Simulation summary

Q: What does r2SCAN+D3(BJ) give for the P_Se defect (site 4 of 4) in Ga3Se2S (No. 156) (substituted fraction x = 1/12)?
A: The a-axis lattice constant is 3.711 Å, the unit-cell parameter c is 23.33 Å, the average distance from the dopant site to its 3 nearest neighbors is 2.293 Å and the lattice volume change on a per-atom basis is -1.335 %.

Q: What does DFT (PBEsol) give for Mg substituting for Mn in L12 MnNi3 (Pm-3m) (11.1% Mg)?
A: The a-axis lattice constant is 3.512 Å, the average distance from the dopant site to its 12 nearest neighbors is 2.522 Å and the lattice volume change on a per-atom basis is 0.657 %.

Q: What does r2SCAN meta-GGA give for Ta2NbB6 (No. 162)?
A: The a-axis lattice constant is 5.354 Å and the unit-cell parameter c is 3.318 Å.

Task: estimate the r2SCAN meta-GGA result for the Si_Ga defect in In2GaP3 (No. 31) (substituted fraction x = 1/4).
Answer: a-axis lattice constant 4.134 Å, b 12.22 Å, unit-cell parameter c 5.636 Å, average distance from the dopant site to its 4 nearest neighbors 2.315 Å and lattice volume change on a per-atom basis -0.350 %

Q: What does r2SCAN meta-GGA give for La6NbO12 (No. 148)?
A: The a-axis lattice constant is 10.33 Å and the unit-cell parameter c is 9.920 Å.

Task: estimate the r2SCAN meta-GGA result for the P_Bi defect (site 2 of 2) in Pd3Bi (No. 51) (substituted fraction x = 1/8).
Answer: a-axis lattice constant 9.320 Å, b 5.741 Å, unit-cell parameter c 5.097 Å, average distance from the dopant site to its 12 nearest neighbors 2.886 Å and lattice volume change on a per-atom basis -1.277 %

Task: estimate the r2SCAN meta-GGA result for CaRhGe3 (No. 107).
Answer: a-axis lattice constant 4.384 Å and unit-cell parameter c 10.05 Å

Q: What does r2SCAN meta-GGA give for the Hf_Sr defect in double perovskite Sr2AlTaO6 (substituted fraction x = 1/8)?
A: The a-axis lattice constant is 7.789 Å, the average distance from the dopant site to its 12 nearest neighbors is 2.675 Å and the lattice volume change on a per-atom basis is 0.061 %.

Task: estimate the r2SCAN meta-GGA result for HfTi4N5 (I4/mmm).
Answer: a-axis lattice constant 3.048 Å and unit-cell parameter c 21.53 Å

Task: estimate the HSE06 hybrid DFT result for CaGa2As2O7 (R32).
Answer: a-axis lattice constant 5.186 Å and unit-cell parameter c 23.73 Å

Q: What does r2SCAN meta-GGA give for the Hf_Zr defect in Zr2VFe3 (No. 166) (substituted fraction x = 1/8) (remark: doubtful)?
A: The a-axis lattice constant is 5.089 Å, the unit-cell parameter c is 12.28 Å, the average distance from the dopant site to its 16 nearest neighbors is 2.995 Å and the lattice volume change on a per-atom basis is -0.386 %.

Q: What does r2SCAN meta-GGA give for the Mo_Ta defect in Ta2GaC MAX phase (No. 194) (substituted fraction x = 1/16)?
A: The a-axis lattice constant is 3.110 Å, the unit-cell parameter c is 13.49 Å, the average distance from the dopant site to its 3 nearest neighbors is 2.163 Å and the lattice volume change on a per-atom basis is -0.314 %.

Q: What does r2SCAN meta-GGA give for Hg substituting for Tl (site 1 of 2) in ScTl2SbTe4 (P2/m) (1 in 8)?
A: The a-axis lattice constant is 7.604 Å, the b is 4.338 Å, the unit-cell parameter c is 8.331 Å, the average distance from the dopant site to its 6 nearest neighbors is 3.351 Å and the lattice volume change on a per-atom basis is -1.272 %.

Q: What does r2SCAN meta-GGA give for Sc3GeN (Cmcm)?
A: The a-axis lattice constant is 3.368 Å, the b is 11.45 Å and the unit-cell parameter c is 8.673 Å.

Task: estimate the r2SCAN meta-GGA result for Ta6VRu (No. 139).
Answer: a-axis lattice constant 4.536 Å and unit-cell parameter c 13.06 Å

Q: What does r2SCAN meta-GGA give for MoPt4 (I4/mmm)?
A: The a-axis lattice constant is 2.748 Å and the unit-cell parameter c is 20.17 Å.

Task: estimate the r2SCAN meta-GGA result for Ga4AlP4As (No. 82).
Answer: a-axis lattice constant 8.693 Å and unit-cell parameter c 5.497 Å

Q: What does r2SCAN meta-GGA give for ScInGaN3 (No. 156)?
A: The a-axis lattice constant is 3.414 Å and the unit-cell parameter c is 16.38 Å.

Task: estimate the r2SCAN meta-GGA result for the Be_Sn defect in A15 Ta3Sn (doped with 6.25% beryllium).
Answer: a-axis lattice constant 5.282 Å, average distance from the dopant site to its 12 nearest neighbors 2.835 Å and lattice volume change on a per-atom basis -0.740 %

Task: estimate the r2SCAN meta-GGA result for Pb3S2Se (No. 11).
Answer: a-axis lattice constant 7.401 Å, b 4.272 Å, unit-cell parameter c 10.47 Å, density 7.672 g/cm³, average nearest-neighbour interatomic distance 3.004 Å and angle β between the conventional lattice vectors a and c 90.06 deg

Task: estimate the r2SCAN meta-GGA result for the Ir_Pt defect (next to 2 Ga and 10 Pt) in Pt8Ga (No. 139) (substituted fraction x = 1/24).
Answer: a-axis lattice constant 8.302 Å, unit-cell parameter c 3.940 Å, average distance from the dopant site to its 12 nearest neighbors 2.753 Å and lattice volume change on a per-atom basis -0.245 %

Q: What does r2SCAN meta-GGA give for HfZrSn2S8 (No. 12)?
A: The a-axis lattice constant is 12.83 Å, the b is 7.347 Å and the unit-cell parameter c is 7.350 Å.

Task: estimate the r2SCAN meta-GGA result for FrCoF3 (No. 194).
Answer: a-axis lattice constant 6.376 Å and unit-cell parameter c 5.351 Å

Task: estimate the r2SCAN meta-GGA result for Al3AsSb2 (No. 6).
Answer: a-axis lattice constant 7.368 Å, b 4.251 Å and unit-cell parameter c 10.40 Å

Task: estimate the r2SCAN meta-GGA result for the Te_Bi defect in Sr3Bi2 (No. 148) (doped with 8.33% tellurium).
Answer: a-axis lattice constant 9.904 Å, unit-cell parameter c 21.24 Å, average distance from the dopant site to its 8 nearest neighbors 3.549 Å and lattice volume change on a per-atom basis -0.922 %

Task: estimate the r2SCAN meta-GGA result for Ga substituting for Al in Cu2Sb-type MnAlGe (P4/nmm) (1 in 8).
Answer: a-axis lattice constant 3.867 Å, unit-cell parameter c 5.964 Å, average distance from the dopant site to its 9 nearest neighbors 2.671 Å and lattice volume change on a per-atom basis 0.276 %

Q: What does r2SCAN meta-GGA give for Ag4Al7 (No. 1)?
A: The a-axis lattice constant is 3.976 Å, the b is 6.561 Å and the unit-cell parameter c is 7.400 Å.

Task: estimate the DFT (PBEsol) result for a thin (001)-oriented layer of GeO2 (approximately 10 Å thick).
Answer: a-axis lattice constant 4.334 Å, b 7.380 Å, average nearest-neighbour interatomic distance 1.813 Å and geometric thickness (center to center of the outermost atoms) 9.496 Å

Task: estimate the r2SCAN meta-GGA result for the Zn_Cu defect in TiPt2Cu (No. 123) (substituted fraction x = 1/8).
Answer: a-axis lattice constant 3.247 Å, unit-cell parameter c 5.518 Å, average distance from the dopant site to its 10 nearest neighbors 2.695 Å and lattice volume change on a per-atom basis 0.420 %

Task: estimate the r2SCAN+D3(BJ) result for the Cl_S defect (site 3 of 4) in HfZrS2Se2 (No. 156) (substituted fraction x = 1/12).
Answer: a-axis lattice constant 3.703 Å, unit-cell parameter c 24.19 Å, average distance from the dopant site to its 3 nearest neighbors 2.720 Å and lattice volume change on a per-atom basis -0.013 %

Task: estimate the r2SCAN meta-GGA result for CaTaPd6 (P4/mmm).
Answer: a-axis lattice constant 3.999 Å and unit-cell parameter c 8.044 Å

Q: What does HSE06+D3 give for PNF2 (No. 36)?
A: The a-axis lattice constant is 8.535 Å, the b is 5.264 Å, the unit-cell parameter c is 4.986 Å, the density is 2.460 g/cm³, the average nearest-neighbour interatomic distance is 1.541 Å and the P–neighbour distance averaged over the 4 closest atoms is 1.541 Å.
When it is measured, a = 8.69, b = 5.38, c = 4.86 Å (217 K, X-ray fibre diffraction, on the paper's own axes). When PNF2 (monoclinic, P21/c) is measured, the density is 2.22 g/cm³ (single crystal, directly measured, not X-ray).